PBE run on GaIn2Sb3 in #44 finished: bulk modulus = 39 GPa
PET-MAD-S 1.6 (machine-learned potential) run on ZrBa2Si2O8 in #100, biaxially strained by +1.5% in the (001) plane finished: energy relative to the unstrained cell = 4.005 meV/atom, mean in-plane stress, positive in tension = 2.814 GPa
PBE run on ZrRuCo5Ge6 in Cmm2, +1.5% biaxial strain in the (010) plane finished: calculated band gap = 0.00 eV
PBEsol run on AlGa2NAs2 in #119 finished: energy of formation = -0.19 eV per atom
PBEsol run on ordered Rb0.5Li0.5Au in #123, at 4 GPa (remark: doubtful) finished: mean Fermi velocity = 5.843 10⁵ m/s
PBE+D3(BJ) run on CuAsBr4 in C2/m, at 1.5 GPa finished: longest distance from Br to its first shell of neighbours = 2.743 Å, change in volume = -6.451 %
PET-OMat-S (machine-learned potential) run on Cu2Ir in #164 finished: energy of formation = 0.06 eV per atom
PBEsol run on YGa2 in P6/mmm finished: volume = 20.2 Å³ per atom [expt.: volume 21.10 Å³/atom (diffraction)]
PET-OMAD-S (machine-learned potential) run on PbGe in #216, in the unit cell of SnGe finished: shear modulus (Hill average) = 8.79 GPa, Young's modulus (Hill average) = 25.25 GPa, elastic constant C11 = 72.53 GPa, elastic constant C12 = 63.03 GPa, elastic constant C44 = 13.26 GPa
PBEsol run on HfCrSb2 in P-3m1, +2% biaxial strain in the (0001) plane, other dimensions held finished: mean distance to the nearest neighbour = 2.779 Å, shortest distance from Hf to its first shell of neighbours = 2.930 Å, longest distance from Hf to its first shell of neighbours = 3.132 Å
PBE run on ReMoSe4 in #187 (remark: doubtful: the smearing may have much effect on the result) finished: net moment = 0.01 μB per atom
LDA run on NbN in P63mc finished: lattice constant a = 3.129 Å, lattice constant c = 5.899 Å, density = 7.099 g/cm³, mean distance to the nearest neighbour = 1.950 Å, shortest distance from Nb to another atom = 1.950 Å [expt.: NbN (δ, cubic, B1 (rock-salt), Fm-3m): density 8.47 g/cm³ (calculated from X-ray lattice constants)]
LDA run on InCuAuAg in #156 (remark: doubtful: it includes the strain energy of another functional's geometry) finished: energy of formation = 0.07 eV per atom
MACE-MPA-0 (machine-learned potential) run on Ni2PtCo in #12 finished: bulk modulus = 217 GPa
HSE06@PBE run on SnBaS2 in #14, ε_[010] = +2%, uniaxial finished: calculated smallest direct gap = 2.297 eV [expt.: unstrained SnBaS2 (monoclinic, P21/c): band gap 2.4 eV]
r2SCAN+D3(BJ) run on AlAuF4 in #65 finished: lattice constant a = 7.491 Å, lattice constant c = 2.803 Å, density = 6.005 g/cm³, mean distance to the nearest neighbour = 1.899 Å
r2SCAN run on AlCuNi in #156 finished: energy of formation = -0.22 eV per atom
r2SCAN run on GeCSi6 in #146, biaxially strained by -1% in the (0001) plane finished: density of states within about 0.2 eV of the Fermi level = 0.118 states/eV per atom, energy relative to the unstrained cell = 2.310 meV/atom, mean in-plane stress, positive in tension = -2.186 GPa
PBE run on β-cristobalite silica in #227 finished: lowest optical phonon at the zone centre (negative if imaginary) = -86.10 cm⁻¹, mean electronic relative permittivity = 2.075, long-wavelength refractive index (mean over directions) = 1.441, birefringence (extraordinary less ordinary index) = 0.000 [expt.: refractive index 1.466 (high-temperature cristobalite (cubic), at 589 nm, high-temperature form); SiO2 (phase not stated): electronic permittivity 2.3 (from n squared); SiO2 (quartz, P3121): size of the birefringence 0.009 (approximate value)]
r2SCAN+D3(BJ) run on Bi4AsO4I in #12 (remark: doubtful: it includes the strain energy of another functional's geometry) finished: energy of formation = -0.96 eV per atom
PBEsol run on SnGe3 in P-4m2, +1% uniaxial strain along [110] finished: lattice constant a = 4.178 Å, lattice constant c = 5.895 Å, density = 5.432 g/cm³, mean distance to the nearest neighbour = 2.528 Å, shortest distance from Sn to its first shell of neighbours = 2.618 Å, longest distance from Sn to its first shell of neighbours = 2.618 Å
PET-OMat-S (machine-learned potential) run on ZrSnS4 in P-4m2, at 4 GPa finished: volume = 20.9 Å³ per atom
PBEsol run on cadmium telluride in #119 (remark: doubtful) finished: mean distance to the nearest neighbour = 2.947 Å
PBE+U run on WVO4 in P21/c, spins alternating (001) planes (remark: doubtful: it includes the strain energy of another functional's geometry) finished: energy relative to the ferromagnetic start = 196.2 meV per V atom
CHGNet 0.3.0 (machine-learned potential) run on HfZrTiSiO8 in I-4m2, +1.6% biaxial strain in the (001) plane finished: volume = 12.0 Å³ per atom
r2SCAN run on Ni2RbCs2F7 in #139 finished: net moment = 0.00 μB per atom
PBE run on Mn2NCl in #156, moments aligned ferromagnetically finished: net moment = 0.93 μB per atom
r2SCAN run on PbK2ClF6 in #225, at 0.5 GPa finished: volume = 20.8 Å³ per atom
MACE-MPA-0 (machine-learned potential) run on HgZn3O4 in P3m1 finished: elastic constant C44 = 10.10 GPa, Poisson's ratio (Hill average) = 0.406, longitudinal speed of sound in a polycrystal = 4.424 km/s, transverse speed of sound in a polycrystal = 1.756 km/s, elastic Debye temperature = 247.5 K
PBEsol+D3(BJ) run on ordered InSe0.75S0.25 in #156 finished: calculated band gap = 0.45 eV
HSE06@PBE run on ordered Ba0.5Sr0.5HfO3 in #123, ε_[110] = -1%, uniaxial (remark: doubtful: the cells may differ in a second way, such as a distortion that only some of them made, so their differences needn't come from the stated change) finished: calculated band gap = 5.34 eV
PBE run on ordered Ta0.5Nb0.5Fe2In in #166 (remark: doubtful) finished: density of states within about 0.2 eV of the Fermi level = 0.200 states/eV per atom